NpPtGa5 in No. 123 | r²SCAN | formation enthalpy -0.57 eV per atom
Cr2ReO6 in No. 162 | r²SCAN | atomic volume 9.8 Å3/atom; vs experiment: Cr2ReO6 (P42/mnm): volume 10.22 Å³/atom (diffraction)